formula, symmetry, system, measured, theory, remark, result
SnZrS4, I-4m2, -, -, PET-OMat-S (machine-learned potential), -, mean atomic volume 26.5 Å3/atom
CoFeSi4, R-3m, "(11-20) face, 3.8 Å thick film", -, DFT (PBEsol), doubtful, surface energy σ 1.81 J/m2
GaAl2P2As, Imm2, -, -, DFT (PBEsol), -, lattice constant a 3.913 Å; lattice parameter b 11.73 Å; c-axis length 5.527 Å; density 3.410 g/cm^3; mean distance to the closest neighbouring atom 2.377 Å; shortest interatomic distance d_min 2.363 Å
Ga3As2Sb, Cm, "neutral gallium vacancy (V(Ga)) (site 1 of 6), pure-element reservoirs, 36-atom supercell", -, DFT-LDA, doubtful: it includes the strain energy of another functional's geometry, defect formation energy 2.89 eV
Sn2Si3C4Ge, Cm, "nitrogen-on-carbon substitution (N(C)) (site 3 of 4), 1/12 substitution", -, DFT (r2SCAN), -, energy of substitution 0.29 eV
ordered In0.5Al1.5O3, R3, "nitrogen-on-oxygen substitution (N(O)) (4-fold site), 8.33% N-doped", -, DFT (PBEsol), -, calculated largest gap near EF 2.255 eV; calculated occupied-unoccupied gap 0.265 eV
W6Ta, C2/m, "(001) face, 14.0 Å thick film", -, DFT (r2SCAN), -, work function Φ 4.09 eV
ordered Si0.5Ge0.5, R-3m, "(10-10) face, 4.6-Å-thick slab passivated with hydrogen", -, DFT (PBE), -, film thickness t between the outermost non-hydrogen atom centers 3.468 Å; minimum pair distance r_min (H atoms omitted) 2.356 Å
ordered Sn0.5Ge0.5N, Ima2, "(010) face, 3.9 Å thick film", -, MACE-MPA-0 (machine-learned potential), -, surface energy σ 0.78 J/m2
scheelite-type RbTcO4, I41/a, "(001) surface, 6.5 Å film", -, MS2, -, IP 7.59 eV
Sc2TiSiO7, Cm, "(010) surface, 13.2 Å film", -, RPBE, -, calculated minimum direct energy gap 3.719 eV
vacancy-ordered double perovskite Rb2TiCl6, Fm-3m, -, volume = 27.13 Å³/atom (diffraction), DFT-LDA, -, mean atomic volume 24.5 Å3/atom
HfTiN, Pmn21, "(110) surface, 8.0 Å film", -, DFT (PBEsol), -, surface energy σ 2.68 J/m2
Ga2InScO6, R3, "neutral scandium vacancy (V(Sc)), calculated in a cell of 40 atoms", -, DFT (PBEsol), -, average outward displacement of the defect's nearest neighbors 0.170 Å; maximum change in position of a host atom 0.414 Å
BaPd2SbBi, Pmm2, "neutral barium vacancy (V(Ba)) (next to 6 Bi, 9 Pd and 3 Sb), pure-element reservoirs, 30-atom supercell", -, DFT (PBE), -, defect formation energy 3.34 eV
FeLiN, P6_3mc, "(11-20) face, 5.9 Å thick film", -, DFT (PBEsol), doubtful, mean distance to the closest neighbouring atom 1.823 Å; film thickness (nucleus to nucleus) 4.855 Å; shortest interatomic distance d_min 1.705 Å